Simulation summary

PBEsol+U gives Sm2Rh6BC (space group Fm-3m) a volume of 15 Å³ per atom.

SCAN+rVV10 predicts that YAu intermetallic (space group Cmcm) has a volume of 23 Å³ per atom. Experiment gives YAu (Pm-3m) a volume of 22.54 Å³/atom (diffraction).

rVV10 gives cadmium difluoride (space group P3m1) a volume of 14 Å³ per atom. In experiments on CdF2 (Fm-3m), the volume is 13.03 Å³/atom (diffraction).

HSE06 gives ScInS2 (scandium indium sulfide) (space group R-3m) a volume of 23 Å³ per atom.

PBEsol gives Y2Co3Al (space group R-3m) a volume of 15 Å³ per atom.

LDA predicts that Br3F (space group Cmc21) (at 4 GPa) has a volume of 21 Å³ per atom.

HSE06 gives anti-CdCl2-type yttrium hypocarbide ((0001) biaxial strain, ε = -0.8%) a volume of 23 Å³ per atom. As measured, unstrained Y2C (R-3m) has a volume of 22.71 Å³/atom (diffraction).

vdW-DF3-opt2 predicts that IrPtSi (iridium platinum silicide) (space group F-43m) has a volume of 15 Å³ per atom.

PBEsol gives MgY2Li intermetallic (space group P4mm) a volume of 26 Å³ per atom.

r2SCAN predicts that KLi2PS4 (space group I-42m) has a volume of 21 Å³ per atom.

vdW-DF2 gives wurtzite cadmium(II) selenide (space group P63mc) ((11-20) biaxial strain, ε = -1.5%) a volume of 32 Å³ per atom. In the lab, unstrained CdSe (P63mc) shows a volume of 28.05 Å³/atom (diffraction).

r2SCAN gives SrClBr (space group R-3m) a volume of 31 Å³ per atom.

rVV10 predicts that PtTeSe (space group P2/m) has a volume of 24 Å³ per atom.

r2SCAN gives La2PtCuC (lanthanum platinum copper carbide) (space group P4/mmm) a volume of 22 Å³ per atom.

PBEsol gives MgZnSi2N4 (space group I-4) a volume of 10 Å³ per atom.

r²SCAN+rVV10 predicts that Ca3CoO6 (calcium cobalt oxide) (space group C2/m) has a volume of 12 Å³ per atom.

PBEsol gives Li2SrCaSb2 (lithium strontium calcium antimonide) (space group P-3m1) a volume of 25 Å³ per atom.

optB86b-vdW gives Y3ZnNiCuAl3 (space group P-6) a volume of 19 Å³ per atom.

HISS predicts that SrPtSn3 intermetallic (space group Fmm2) has a volume of 26 Å³ per atom.

rev-vdW-DF2 predicts that TaPt3 intermetallic (space group Pm-3m) has a volume of 16 Å³ per atom. In the lab, TaPt3 (Pmmn) shows a volume of 15.39 Å³/atom (diffraction).

r2SCAN gives La3Te2S (space group P-3m1) (under 6 GPa pressure) a volume of 29 Å³ per atom.

AM05 gives LaZrNi4Ga2 (space group P-6m2) a volume of 16 Å³ per atom.

rev-vdW-DF2 gives β-gallium monoselenide (space group P63/mmc) (relaxed from P63/mmc) a volume of 25 Å³ per atom. Measurements on it find a volume of 24.24 Å³/atom (diffraction).

PET-OMAD-S (machine-learned potential) predicts that BaSc2Te4 (barium scandium telluride) (space group Cccm) has a volume of 37 Å³ per atom.